Simulation summary

Crystal  Space group  System  observed  Theory  Remark  Result
monoclinic Ta3MoS5Se3  Cm, monoclinic  -  -  PBE+D3(BJ)  -  formation energy -0.97 eV atom⁻¹
triclinic Zr2HfTiO8  P1, triclinic  biaxial ε_∥ = +1%, (100) plane  -  SevenNet-l3i5 (machine-learned potential)  -  cell volume per atom 11.9 Å3/atom
TiWTa2  C2/c  -  -  PBE  -  cell volume per atom 17.3 Å3/atom
K2TaBiO6  Fm-3m  -  -  PBEsol  doubtful  static dielectric constant κ 28.3
orthorhombic Ti2SiGe  Pmmm, orthorhombic  -  -  PET-MAD-S 1.6 (machine-learned potential)  -  cell volume per atom 15.2 Å3/atom
SnGe4SiN8  C2/m  +1.2% biaxial strain in the (010) plane  -  PBE  -  cell parameter a 10.36 Å; lattice parameter b 5.870 Å; c lattice constant 6.024 Å; D_calc 6.077 g/cm3; mean nearest-neighbor separation 1.960 Å; shortest center-to-vertex distance in the Sn coordination polyhedron 2.118 Å
monoclinic HfSiN2O  P2_1, monoclinic  -  -  r2SCAN  -  minimum optical phonon frequency ω_min at the Γ point (imaginary modes negative) 113.0 cm^-1
PdCo2Ni  Pmm2  -  -  PBE  -  cell volume per atom 12.2 Å3/atom
InBi  Pmmn  -  -  PBEsol  doubtful  energy per atom referenced to the F-43m structure -56.60 meV per atom
tetragonal AgInO2  P4/mmm, tetragonal  -  -  r2SCAN+D3(BJ)  -  D_calc 7.390 g/cm3; mean nearest-neighbor separation 2.207 Å; cell parameter a 4.109 Å; c lattice constant 3.389 Å; mean distance between the indium site and the 4 closest atoms 2.055 Å
rock-salt ZrC  -  -  formation enthalpy -197 kJ/mol, or -1.02 eV/atom (cubic)  PBEsol  -  formation energy -0.93 eV atom⁻¹
Bi2Te2S  R-3m  -  band gap 0.22 eV (polycrystal, from the Seebeck coefficient against temperature)  revPBE+D3(BJ)  doubtful: the gap is so narrow that the bands may be crossed or inverted  computed electronic band gap 0.14 eV
monoclinic TiRuV4W2O20  Pm, monoclinic  +2.4% [001] uniaxial strain  -  PBE  -  cell volume per atom 16.1 Å3/atom
tetragonal La2ScAlO6  I4/m, tetragonal  +1.5% biaxial (100) strain at constant perpendicular cell length  -  PBEsol  -  mean nearest-neighbor separation 2.052 Å; shortest center-to-vertex distance in the Sc coordination polyhedron 2.070 Å; longest center-to-vertex distance in the Sc coordination polyhedron 2.093 Å
triclinic InAl2Sb3  P1, triclinic  -  -  r2SCAN  doubtful  CBM effective mass 0.19 m0
HfS2  -  freestanding sheet  -  PET-OMAD-S (machine-learned potential)  without LO-TO splitting  ω_max(Γ) 316 cm^-1
Mo2Ti3N5  Immm  -  -  LDA  -  DOS near E_F (about ±0.2 eV) 0.416 states/eV per atom
orthorhombic CaVO2Se  Amm2, orthorhombic  -  -  PBE  -  DOS near E_F (about ±0.2 eV) 0.294 states/eV per atom; spin polarization near the Fermi level 86.43 %; largest atomic spin magnetic moment 0.952 μB
tetragonal BaTiO3  -  +2% biaxial (001) strain at constant perpendicular cell length  -  PBEsol  -  strain energy E_s 11.73 meV per atom; mean in-plane normal stress in the tension-positive convention 7.403 GPa
rhombohedral GaP  R-3m, rhombohedral  biaxial ε_∥ = -1.5%, (0001) plane  -  PBEsol  -  minimum optical phonon frequency ω_min at the Γ point (imaginary modes negative) 75.11 cm^-1
L11 NiCu  R-3m  at 1.5 GPa  -  PET-OMat-S (machine-learned potential)  -  cell volume per atom 11.1 Å3/atom
trigonal CaZnSeTe  P3m1, trigonal  -  -  LDA+SOC  doubtful  harmonic average of the effective mass of holes over crystal directions 0.194 m0
monoclinic Li2TaNbO6  C2, monoclinic  -2.25% biaxial (001) strain at constant perpendicular cell length  -  MACE-MPA-0 (machine-learned potential)  -  strain energy E_s 9.862 meV per atom; mean in-plane normal stress in the tension-positive convention -5.809 GPa
cubic perovskite CaSnO3  Pm-3m, cubic  -  a = 3.8 Å (diffraction); CaSnO3 (perovskite type, Pnma): density 5.572 g/cm³ (X-ray cell volume)  r2SCAN  -  D_calc 5.272 g/cm3; mean nearest-neighbor separation 2.178 Å; cell parameter a 4.023 Å; mean distance between the calcium site and the 12 closest atoms 2.845 Å
monoclinic Mg6CdZnO8  P2/m, monoclinic  biaxial ε_∥ = +0.5%, (010) plane  -  PBEsol  -  cell volume per atom 10.0 Å3/atom
Au2AlGaSe2Te2  -  sheet, on the lattice of In2AlGaSe2Te2  -  PBE+D3(BJ)  doubtful  work function Φ 4.86 eV
L12 Mg3In  -  -  -  SevenNet-0 (machine-learned potential)  without LO-TO splitting  ω_max(Γ) 206 cm^-1
hexagonal Li6CS  P-6m2, hexagonal  -  -  PBE  -  DOS near E_F (about ±0.2 eV) 0.105 states/eV per atom
ζ′-Au5Sn  -  -  a = 5.092, c = 14.333 Å (diffraction), density 17.08 g/cm³ (ζ', hcp)  PBEsol  -  cell parameter a 5.080 Å; c lattice constant 14.40 Å; D_calc 17.09 g/cm3; mean nearest-neighbor separation 2.896 Å
cubic CsPbBr3  Pm-3m, cubic  -  -  r2SCAN  -  CBM effective mass 0.23 m0
hexagonal CeNi5  P6/mmm, hexagonal  P = 12 GPa, starting space group Imm2  -  r2SCAN  doubtful: it includes the strain energy of another functional's geometry  enthalpy relative to the P6/mmm phase -0.110 meV per atom
orthorhombic Cs2Sn2Cl3Br3  Pmmm, orthorhombic  -  -  PBE+D3  -  cell volume per atom 37.1 Å3/atom